GeSi5 (#10), B_{Si} (site 5 of 5), 10% B substitution
functional: GGA-PBEsol
lattice constant a: 5.362 Å
lattice constant b: 3.753 Å
lattice constant c: 11.29 Å
mean distance from the doped site to its 4 nearest neighbours: 2.075 Å
change in volume per atom: -7.426 %

gamma-Si3N4 (Fd-3m), C substituting for N, 3.12% C
functional: GGA-PBEsol
lattice constant a: 7.762 Å
mean distance from the doped site to its 4 nearest neighbours: 1.891 Å
change in volume per atom: 0.602 %

BaPbZr2O6 (Pmm2)
functional: GGA-PBEsol
lattice constant a: 4.171 Å
lattice constant b: 8.333 Å
lattice constant c: 4.203 Å

ordered Sn0.2Si0.8C (#156), Al_{Sn}, 1/4 substitution
functional: GGA-PBE
lattice constant a: 3.165 Å
lattice constant c: 13.12 Å
mean distance from the doped site to its 4 nearest neighbours: 1.980 Å
change in volume per atom: -1.980 %

BiSbSeTe2, sheet
functional: GGA-PBE
lattice constant a: 4.284 Å
height between the outermost atoms: 7.194 Å

gallium antimonide (GaSb) (#156), Zn_{Ga}, 1/18 substitution
functional: GGA-PBE
lattice constant a: 4.371 Å
lattice constant c: 7.200 Å
mean distance from the doped site to its 4 nearest neighbours: 2.646 Å
change in volume per atom: -0.970 %

RuPt (#166), Ag_{Ru}, +1% biaxial strain in the (0001) plane (cubic {111}), 1 in 16 substituted
functional: GGA-PBEsol
lattice constant a: 2.746 Å
lattice constant c: 13.23 Å
mean distance from the doped site to its 12 nearest neighbours: 2.788 Å
change in volume per atom: 0.275 %

FeB-type LaSi (Pnma)
functional: GGA-PBE
lattice constant a: 8.454 Å
lattice constant b: 4.009 Å
lattice constant c: 6.054 Å
density: 5.406 g/cm³
mean distance to the nearest neighbour: 2.831 Å
shortest distance between two atoms: 2.516 Å
experiment: a = 8.38, b = 3.99, c = 6.02 Å (diffraction, on the paper's own axes), density 5.43 g/cm³ (X-ray)

ordered SnS0.5SeTe0.5 (#156), with -1% equibiaxial strain parallel to (0001) in the ordered crystal's frame
functional: PBE+D3(BJ)
lattice constant a: 3.816 Å
lattice constant c: 12.16 Å

GeBiSbTe4 (#160)
functional: rev-vdW-DF2
lattice constant a: 4.314 Å
lattice constant c: 41.47 Å
density: 6.810 g/cm³
mean distance to the nearest neighbour: 3.010 Å
mean spacing of the layers: 13.82 Å

InGa2SbAs2 (#156), Fe_{Ga} (next to 1 As and 3 Sb), 1/8 substitution
functional: DFT-LDA
lattice constant a: 4.142 Å
lattice constant c: 10.25 Å
mean distance from the doped site to its 4 nearest neighbours: 2.381 Å
change in volume per atom: -1.752 %

dinickel boride (Ni2B) (#140), Zn_{Ni}, 1/16 substitution
functional: GGA-PBE
lattice constant a: 5.003 Å
lattice constant c: 4.277 Å
mean distance from the doped site to its 15 nearest neighbours: 2.509 Å
change in volume per atom: 1.414 %

Cu3Au5 (#139)
functional: GGA-PBEsol
lattice constant a: 5.619 Å
lattice constant c: 7.614 Å

ordered W0.5Mo0.5S1.5Se0.5 (#8)
functional: r2SCAN+D3(BJ)
lattice constant a: 25.72 Å
lattice constant b: 3.201 Å
lattice constant c: 5.540 Å

SnCr2SiSe6, sheet
functional: GGA-PBE
lattice constant a: 6.425 Å
lattice constant b: 11.14 Å
mean distance to the nearest neighbour: 2.453 Å
height between the outermost atoms: 3.256 Å
mean distance from Sn to its 4 nearest neighbours: 2.577 Å

Mg3Sc (#221)
functional: GGA-PBEsol
lattice constant a: 4.480 Å
density: 2.176 g/cm³
mean distance to the nearest neighbour: 3.168 Å
shortest distance between two atoms: 3.168 Å